- Cu1 Pt2 Ta1 (space group I4/mmm): PBE volume 15.1 Å3/atom
- As2 Cs1 Ir1 Pt1 (space group I-4m2): r²SCAN volume 24.1 Å3/atom
- Ba1 Ga2 Ir3 (space group P6/mmm): r²SCAN volume 18.4 Å3/atom
- K1 Li1 Na1 P1 (space group P-3m1): r²SCAN volume 23.8 Å3/atom
- Cl1 I3 Zn2 (space group P2221): r²SCAN+rVV10 volume 33.6 Å3/atom
- orthorhombic lanthanum tantalate: r²SCAN volume 13.7 Å3/atom; vs experimental value: volume 13.63 Å³/atom (diffraction)
- Ce1 Ge1 Ru1 Si1 (space group Cmcm): r²SCAN volume 19.1 Å3/atom
- YCo2H6 (space group Fm-3m): PBEsol volume 8.0 Å3/atom
- In1 Pt3 (space group I4/mmm): r²SCAN volume 16.3 Å3/atom; vs experimental value: In1 Pt3 (Pm-3m): volume 15.86 Å³/atom (diffraction)
- Ba3 Ge4 K1 (space group Pmm2): r²SCAN volume 32.8 Å3/atom
- Be2 Cu1 Pd1 (space group P4/mmm): r²SCAN volume 10.4 Å3/atom
- rhenium ditelluride (space group P-1): rev-vdW-DF2 volume 25.7 Å3/atom
- alpha-ThC2 (space group C2/c): r²SCAN volume 15.7 Å3/atom; vs experimental value: volume 14.69 Å³/atom (diffraction)
- Bi3 Hf2 Ni1 Zr3 (space group P63/mcm): r²SCAN volume 21.6 Å3/atom
- K3SnS3 (space group C2/m): r²SCAN+rVV10 volume 30.2 Å3/atom
- Sc2PdPt (space group Fm-3m): r²SCAN volume 17.7 Å3/atom
- As2 Cs1 Ir2 (space group I4/mmm): r²SCAN volume 24.1 Å3/atom
- Be2 F6 Na1 Rb1 (space group P1): r²SCAN+rVV10 volume 13.7 Å3/atom
- NaIrP2O7 (space group P-31c): r²SCAN volume 12.5 Å3/atom
- La1 P1 Ru1 (space group Pnma): BEEF-vdW volume 20.9 Å3/atom
- rock-salt lead(II) telluride: PBEsol volume 33.4 Å3/atom; vs experimental value: volume 33.73 Å³/atom (diffraction)
- PbBi2Po2Te2 (space group R-3m): optB86b-vdW volume 35.4 Å3/atom
- Li2 Ni2 O5 Ti1 (space group C2): r²SCAN+U volume 8.8 Å3/atom
- aluminum triiodide (space group Imm2): r²SCAN+rVV10 volume 40.0 Å3/atom; vs experimental value: AlI3 (P21/c): volume 41.17 Å³/atom (diffraction)
- F1 La1 O5 Ti2 (space group P1): PBEsol volume 13.2 Å3/atom
- Br1 I3 Mn2 (space group P3m1): r²SCAN+rVV10 volume 31.7 Å3/atom
- LiNbPd6 (space group P63/mmc): r²SCAN volume 14.9 Å3/atom
- S1 Se3 Sn1 Sr2 (space group Ama2): r²SCAN+rVV10 volume 29.2 Å3/atom
- C3 Mo2 Sc2 (space group C2/m): r²SCAN volume 13.0 Å3/atom
- As4 Cd1 Si2 Zn1 (space group I-42m): r²SCAN+rVV10 volume 22.4 Å3/atom
- Ac1 Bi2 Li1 Te1 (space group P4/nmm): LDA volume 29.0 Å3/atom
- TaRuGe (space group Pnma): r²SCAN volume 15.3 Å3/atom